InSc2S [#166], under uniaxial strain of -1.5% in the [1-100] direction | HSE06 | average DOS within approximately ±0.2 eV of the Fermi level: 0.397 states/eV per atom | average electron speed at the Fermi level: 4.619 10⁵ m/s | strain energy: 1.523 meV atom⁻¹ | uniaxial stress (tension positive): -1.533 GPa
CoAu7Si2 [I4/mmm] | LDA (remark: doubtful) | average DOS within approximately ±0.2 eV of the Fermi level: 0.905 states/eV per atom | spin polarization around the Fermi energy: -62.80 %
AlCuPt2 [#47] | r2SCAN+D3(BJ)-ATM | average DOS within approximately ±0.2 eV of the Fermi level: 0.223 states/eV per atom | average electron speed at the Fermi level: 8.929 10⁵ m/s | structural energy difference relative to the P4/mmm form: 10.82 meV atom⁻¹
NiCuPt [#156] | r2SCAN | average DOS within approximately ±0.2 eV of the Fermi level: 0.781 states/eV per atom | spin polarization around the Fermi energy: -49.84 % | max. atomic spin moment m_s: 1.024 μ_B
NpAl3 [Pm-3m], +4.5% uniaxial strain along [110] | HSE06 (remark: not the ground state) | average DOS within approximately ±0.2 eV of the Fermi level: 0.363 states/eV per atom | spin polarization around the Fermi energy: -14.35 % | max. atomic spin moment m_s: 3.623 μ_B | strain energy: -107.4 meV atom⁻¹ | uniaxial stress (tension positive): 3.736 GPa; vs lab value: unstrained NpAl3 (Pm-3m): ordered moment = 1.3 μB (polycrystal, for Np, neutron diffraction and 237Np Mössbauer spectroscopy)
Mo8Nb [#139], ε_biax = +1% in the (001) plane | r2SCAN | average DOS within approximately ±0.2 eV of the Fermi level: 0.533 states/eV per atom | strain energy: 5.144 meV atom⁻¹ | ⟨σ_∥⟩ (tension positive): 5.041 GPa
Ni2CoMo3Si3 [#156] | PBEsol (remark: doubtful) | average DOS within approximately ±0.2 eV of the Fermi level: 0.661 states/eV per atom
L12 FePd3 [Pm-3m] | r2SCAN | average DOS within approximately ±0.2 eV of the Fermi level: 0.610 states/eV per atom | average electron speed at the Fermi level: 3.890 10⁵ m/s | spin polarization around the Fermi energy: -48.04 % | max. atomic spin moment m_s: 3.504 μ_B; vs lab value: ordered moment = 2.73 μB (Cu3Au type, for Fe, 300 K, neutron diffraction and magnetization)